First-principles data

formula  space group  case  measured  theory  remark  result
CaMn2As2  P-3m1, no. 164  +3% biaxial strain in the (0001) plane  -  HISS  not the ground state; doubtful  calculated band gap 0.7 eV
Cd2ZnSTe2  I-4m2, no. 119  -  -  r2SCAN  -  calculated band gap 1.1 eV
Zr2N2O  I4/mmm, no. 139  -  -  PBEsol  -  elastic constant C33 273.2 GPa; elastic constant C44 17.62 GPa; Poisson's ratio (Hill average) 0.385; longitudinal speed of sound in a polycrystal 6.965 km/s; transverse speed of sound in a polycrystal 3.008 km/s; elastic Debye temperature 389.5 K
La2CoGe  R3m, no. 160  -  -  AM05  doubtful: it includes the strain energy of another functional's geometry  formation energy -0.4 eV per atom
SrCd2O3  Cmmm  -  -  PBEsol  -  density of states within about 0.2 eV of the Fermi level 0.138 states/eV per atom
RbLi2SbBr6  R-3, no. 148  +0.8% biaxial strain in the (0001) plane  -  LDA  -  volume 32 Å³ per atom
ReNb2S2Se4  P3m1, no. 156  -  -  rVV10  -  bulk modulus 43 GPa
Ta2TiN3  P-62c, no. 190  -  -  PBEsol  -  elastic constant C33 658.4 GPa; elastic constant C44 177.9 GPa; Poisson's ratio (Hill average) 0.249; longitudinal speed of sound in a polycrystal 6.852 km/s; transverse speed of sound in a polycrystal 3.963 km/s; elastic Debye temperature 591.5 K
InAlPAs  Pmm2, no. 25  -2.4% biaxial strain in the (010) plane  -  PBEsol  -  energy relative to the unstrained cell 11.82 meV/atom; mean in-plane stress, positive in tension -3.303 GPa
CdAs2O6  P-31m  -  -  G0W0+BSE  -  refractive index at 589 nm with excitons 1.943
LiPdP  F-43m, no. 216  -  -  MACE-MPA-0 (machine-learned potential)  -  formation energy -0.5 eV per atom
ScO2 (scandium dioxide)  C2/m, no. 12  +1.5% uniaxial strain along [100]  -  r2SCAN  -  calculated smallest direct gap 3.999 eV
NaMoCl6  R-3, no. 148  +3% uniaxial strain along [0001], other dimensions held  -  OFR2  -  net magnetic moment 0.1 μB per atom
Sn2HfSiO6  R3, no. 146  -3% biaxial strain in the (0001) plane  -  sX-LDA  -  volume 14 Å³ per atom
CaZn2In  Fm-3m, no. 225  -  -  WC  -  formation energy -0.2 eV per atom
LaPd2Ga  R-3m, no. 166  on the lattice of LaPd2Sn  -  r2SCAN  -  density of states within about 0.2 eV of the Fermi level 0.547 states/eV per atom; mean Fermi velocity 5.644 10⁵ m/s; Drude plasma energy (mean over directions) 5.173 eV; Drude plasma energy (in the basal plane) 5.884 eV; Drude plasma energy (along c) 3.320 eV; resistivity times mean free path, ρλ (mean over directions) 12.57 10⁻¹⁶ Ω m²
BaPbSO6  P312, no. 149  -  -  HSE06  -  lowest optical phonon at the zone centre (negative if imaginary) 87.28 cm⁻¹
HfPt6Si4  P-6m2, no. 187  -  -  PET-OMat-S (machine-learned potential)  -  bulk modulus 188 GPa
LaPt2Al2B  P4/mmm  -  -  MACE-MPA-0 (machine-learned potential)  -  bulk modulus 118 GPa
Ni2Ta4S7O5  Amm2, no. 38  -  -  PBEsol  doubtful: the cell and its end members may not have kept one structure  energy of mixing from NiTa2O6 and NiTa2S6 in the P42/mnm structure 89.61 meV/atom
AgCuAl6  P4/mmm  -  -  OFR2  -  volume 15 Å³ per atom
Cs3AgAuI  I4/mmm, no. 139  -  -  DSH  -  calculated band gap 1.4 eV
Ga3Al4Sb7  R3m, no. 160  -  -  PET-MAD-S 1.6+D3(BJ) (machine-learned potential)  -  bulk modulus 52 GPa
LT-TiPtGe  -  +1% uniaxial strain along [111]  -  PBEsol+DMFT  -  largest lasting moment of a d shell in the paramagnet 0.024 μB; largest instantaneous moment of a d shell 1.573 μB
HgTl2PbCl4  C2/m  -3% biaxial strain in the (100) plane, other dimensions held  -  GW (G₀W₀@HSE06)  -  calculated smallest direct gap 3.772 eV
Zn2Si  Fm-3m, no. 225  -  -  HSE06  without LO-TO splitting  highest zone-center phonon frequency 231 cm⁻¹
GaN  P42/mnm  -  GaN (P63mc): longitudinal speed of sound 7.8 km/s (from the single-crystal elastic constants), transverse speed of sound 4.444 km/s (single crystal, average of measured single-crystal elastic constants), Debye temperature 600 K (298 K)  r2SCAN  -  longitudinal speed of sound in a polycrystal 7.228 km/s; transverse speed of sound in a polycrystal 3.913 km/s; elastic Debye temperature 568.5 K
CdZn3Se4  R3m, no. 160  -  -  CAM-B3LYP  -  volume 25 Å³ per atom
BaPdO3  C2/m, no. 12  -  -  WC  -  formation energy -1.7 eV per atom
Ga2NP  R3m, no. 160  -1% uniaxial strain along [1-100]  -  optB88-vdW  -  density of states within about 0.2 eV of the Fermi level 0.079 states/eV per atom
Cu5ZnSe  P4/mmm, no. 123  -  -  PBEsol  -  density of states within about 0.2 eV of the Fermi level 0.360 states/eV per atom; shear modulus (Hill average) 42.98 GPa; Young's modulus (Hill average) 115.5 GPa; elastic constant C11 160.7 GPa; elastic constant C12 98.56 GPa; elastic constant C13 104.7 GPa
Ti2CuGe  P4/mmm, no. 123  -  -  HSE06  -  formation energy -0.4 eV per atom